formula	symmetry	system	functional	remark	result	experimental value
TiSiO4	P2	+2.4% biaxial strain in the (001) plane	DFT (PBE)	doubtful	hole mass (harmonic mean over directions) 2.019 m_e	-
HgZnSeTe	R3m, #160	-2% (10-10) biaxial strain	DFT-LDA	-	energy relative to the unstrained cell 5.459 meV/atom; mean in-plane stress, positive in tension -1.596 GPa	-
CoH	Fm-3m	-	WC	-	computed band gap 0.00 eV	-
hcp Re	-	+0.8% strain applied along the [1-100] axis	EAM (force field)	without LO-TO splitting	highest zone-center phonon 249 cm⁻¹	-
As2RuFeO6	R3m, #160	-	r2SCAN meta-GGA	-	density of states within about 0.2 eV of the Fermi level 0.584 states/eV per atom; spin polarisation near the Fermi level 26.65 %; largest spin moment on one atom 3.941 μB	-
HfZrO4	P21, #4	-	DFT (PBE)	-	volume 11.9 Å³ per atom	-
Sb2S3	-	free-standing 2D crystal	HSEsol	-	computed band gap 1.72 eV	-
Zn3TlPAs2	P-6m2, #187	(0001) in-plane biaxial strain of +1%, no out-of-plane cell relaxation	r2SCAN meta-GGA	-	density of states within about 0.2 eV of the Fermi level 0.499 states/eV per atom; energy relative to the unstrained cell 1.822 meV/atom; mean in-plane stress, positive in tension 1.308 GPa	-
Sn2S3Se	P3m1, #156	under 0.5 GPa	PBE+D3(BJ)	-	computed smallest direct gap 1.022 eV	-
CuPt-ordered InAlP2	R3m	-	HSE06@PBE	-	computed smallest direct gap 2.156 eV	In0.5Al0.5P (zincblende random alloy, F-43m): smallest direct gap 2.6 eV (film, low-temperature optical absorption)
TaWSe4	P-6m2	-	rev-vdW-DF2	-	density of states within about 0.2 eV of the Fermi level 0.432 states/eV per atom	-
SrAl2ZrO6	I-42m	-	DFT-LDA	-	electron effective mass 1.28 electron masses	-
Ta2NbMoP4	P3m1, #156	(0001) in-plane biaxial strain of +4.5%, no out-of-plane cell relaxation	PET-OMAD-S (machine-learned potential)	-	energy relative to the unstrained cell 64.73 meV/atom; mean in-plane stress, positive in tension 13.92 GPa	-
HfZr3O8	P-4m2, #115	(001) in-plane biaxial strain of +1.6%, no out-of-plane cell relaxation	PW91	-	electron effective mass 0.85 electron masses	-
CdSiAsCl	P3m1, #156	-	DFT-LDA	-	formation energy -0.01 eV per atom	-
rock-salt InN	Fm-3m, #225	-	PBE+D4	-	density of states within about 0.4 eV of the Fermi level 0.038 states/eV per atom; shear modulus (Hill average) 102.1 GPa; Young's modulus (Hill average) 254.8 GPa; Poisson's ratio (Hill average) 0.248; longitudinal speed of sound in a polycrystal 6.056 km/s; transverse speed of sound in a polycrystal 3.507 km/s	-
BiSbSeTe2	-	free-standing 2D crystal	GLLB-SC	doubtful	hole mass (harmonic mean over directions) 0.294 m_e	-
GeBi3SbS7	P3m1, #156	-	rVV10	-	lattice constant a 4.032 Å; lattice constant c 21.74 Å; density 5.675 g/cm³; mean distance to the nearest neighbour 2.780 Å	-
GaAl3O6	R3, #146	-	MACE-MPA-0 (machine-learned potential)	-	volume 9.0 Å³ per atom	-
Co2NiPO7	Cm, #8	-	PBE+U	-	volume 11.3 Å³ per atom	-
Zn3HgSe4	Pm, #6	-0.5% (010) biaxial strain	HSE06@PBE	-	computed smallest direct gap 1.518 eV	-
FeHf2NbO8	Cmm2, #35	-	PET-OMat-S (machine-learned potential)	without LO-TO splitting	highest zone-center phonon 782 cm⁻¹	-
wurtzite MgS	P63mc	+1.6% biaxial strain in the (0001) plane	DFT (PBE)	-	computed band gap 3.20 eV	-
HfSn3Te8	R-3m, #166	-	WC	-	density of states within about 0.4 eV of the Fermi level 0.610 states/eV per atom	-
Ni3Ag3GaBi	Pmm2, #25	under 10 GPa	DFT (PBEsol)	-	lattice constant a 4.323 Å; lattice constant b 5.535 Å; lattice constant c 4.774 Å; density 11.31 g/cm³; mean distance to the nearest neighbour 2.596 Å; shortest distance from Ag to its first shell of neighbours 2.587 Å	-
In3La	Pm-3m, #221	-	DFT (PBEsol)	-	volume 26.2 Å³ per atom	-
Ti	P6/mmm, #191	under 2 GPa	optB88-vdW	-	density of states within about 0.2 eV of the Fermi level 0.983 states/eV per atom; mean Fermi velocity 2.306 10⁵ m/s	-
Ge2SbGaTe5	P3m1, #156	-	LAK	doubtful: it includes the strain energy of another functional's geometry	formation energy 0.02 eV per atom	-
NbW2TaSi5	Cm	-	PET-OMat-S (machine-learned potential)	-	shear modulus (Hill average) 112.7 GPa; Young's modulus (Hill average) 282.4 GPa; Poisson's ratio (Hill average) 0.253; longitudinal speed of sound in a polycrystal 5.957 km/s; transverse speed of sound in a polycrystal 3.428 km/s; elastic Debye temperature 459.2 K	-
MgCd2ZnTe4	I-4, #82	+1% (001) biaxial strain	DFT (PBEsol)	-	hole mass (harmonic mean over directions) 0.203 m_e	-
Na2NiO6	R-3, #148	-	DFT (PBEsol)	-	density of states within about 0.2 eV of the Fermi level 0.468 states/eV per atom; spin polarisation near the Fermi level -24.16 %; largest spin moment on one atom 0.534 μB	-
YInAl2N4	C2/m, #12	-	DFT (PBEsol)	-	elastic Debye temperature 671.9 K	-